Simulation summary

When antimony on the sulfur site in tetragonal cesium bisulfide (CsHS) [I4/m] (1 in 8) is calculated with HSE06 (remark: doubtful: the k-mesh, or the interpolation on it, may be too coarse), the calculated largest spacing between adjacent energy levels near the Fermi level is 2.385 eV and the calculated HOMO-LUMO energy gap ΔE_HL is 0.000 eV. We ran M05-2X on aluminum on the gallium site in orthorhombic GaSBr [Pmn21] (1 in 8) and found that its calculated largest spacing between adjacent energy levels near the Fermi level is 6.231 eV and its calculated HOMO-LUMO energy gap ΔE_HL is 6.231 eV. We ran HSE06 on bismuth on the germanium site in monoclinic zirconium orthogermanate (ZrGeO4) [C2/c] (1 in 4) and found that its calculated largest spacing between adjacent energy levels near the Fermi level is 2.438 eV, its calculated HOMO-LUMO energy gap ΔE_HL is 0.948 eV, its net spin magnetization integrated over the cell is 1 μ_B and its maximum local spin moment is 0.208 μ_B. When Si substituting for Ga (site 3 of 4) in Ga4SeS3 [P-6m2] (1 in 32) is calculated with HSE06+D3(BJ), the calculated largest spacing between adjacent energy levels near the Fermi level is 1.766 eV and the calculated HOMO-LUMO energy gap ΔE_HL is 0.000 eV. We ran DD-RSH-CAM on orthorhombic calcium zirconium trioxide and found that its calculated largest spacing between adjacent energy levels near the Fermi level is 6.921 eV and its calculated HOMO-LUMO energy gap ΔE_HL is 6.921 eV. We ran HISS on Cu substituting for Si (site 5 of 5) in SiC [P3m1] (1 in 35) (remark: doubtful) and found that its calculated largest spacing between adjacent energy levels near the Fermi level is 1.648 eV. In experiments on undoped SiC (8-layer polytype, P63mc), the band gap is 2.8 eV (optical). When silicon on the antimony site (site 3 of 6) in trigonal InGa2Sb3 [P3m1] (1 in 18) is calculated with HSE06, the calculated largest spacing between adjacent energy levels near the Fermi level is 0.345 eV and the calculated HOMO-LUMO energy gap ΔE_HL is 0.000 eV. When Lu substituting for Ca in Ca2Bi2Se5 [P-3m1] (1 in 8) is calculated with HSE06+D3(BJ), the calculated largest spacing between adjacent energy levels near the Fermi level is 1.060 eV and the calculated HOMO-LUMO energy gap ΔE_HL is 0.000 eV.